First-principles data

PBE run on Ba2GeSe4 (P21/m, monoclinic) finished: mean atomic volume = 31.9 Å³/atom; vs experiment: volume = 30.72 Å³/atom (diffraction)
r²SCAN run on HfMn2Si2 (Pbcm) finished: mean atomic volume = 13.8 Å³/atom